Sc2AlGa3N6 (Cm)
functional: MACE-MPA-0 (machine-learned potential)
average volume per atom: 10.8 Å3/atom

rutile tungsten dioxide (#136)
functional: DFT-PBEsol
average volume per atom: 11.0 Å3/atom
experiment: WO2 (P21/c): volume 11.09 Å³/atom (diffraction)

Cd5S2SeTe2 (I-4m2), -2.4% uniaxial strain along [001]
functional: AM05
average volume per atom: 29.4 Å3/atom

delta-vanadium mononitride
functional: GFN1-xTB (tight binding)
average volume per atom: 8.3 Å3/atom
experiment: volume 8.77 Å³/atom (diffraction)

WTiO4 (Cmmm)
functional: DFT-PBE
average volume per atom: 11.1 Å3/atom

TaNbO5 (#11), under biaxial strain of +2.4% in the (001) plane
functional: DFT-PBEsol
average volume per atom: 14.2 Å3/atom

Tl2TeI6 (#225)
functional: DFT-PBEsol
average volume per atom: 39.6 Å3/atom
experiment: Tl2TeI6 (P21/c): volume 40.12 Å³/atom (diffraction)

SnSi5 (P21/m), -2% biaxial strain in the (001) plane
functional: DFT (r2SCAN)
average volume per atom: 21.6 Å3/atom

ordered W0.5Mo0.5O3 (#25)
functional: PET-OMat-S (machine-learned potential)
average volume per atom: 14.3 Å3/atom

YNi2Si2 (I4/mmm), +2.25% biaxial strain in the (001) plane
functional: MACE-MPA-0 (machine-learned potential)
average volume per atom: 15.6 Å3/atom
experiment: unstrained YNi2Si2 (I4/mmm): volume 14.97 Å³/atom (diffraction)

ordered Cd0.75Hg0.25S (#156), +1% strain applied along the [11-20] axis
functional: DFT-PBEsol
average volume per atom: 25.1 Å3/atom

vanadium dioxide (VO2) (#62)
functional: DFT-PBE
average volume per atom: 16.1 Å3/atom
experiment: VO2 (P21/c): volume 9.84 Å³/atom (diffraction)

cubic hafnium dioxide (#225)
functional: DFT-PBE
average volume per atom: 11.0 Å3/atom
experiment: volume 11.15 Å³/atom (diffraction)

HfSnO4 (#164), under biaxial strain of +2% in the (0001) plane
functional: PBE+D3(BJ)
average volume per atom: 14.2 Å3/atom

K4ZrCO6 (#44)
functional: CHGNet 0.3.0 (machine-learned potential)
average volume per atom: 18.6 Å3/atom

TaVSe5 (#6), pressure: 2 GPa
functional: PET-OMat-S (machine-learned potential)
average volume per atom: 23.9 Å3/atom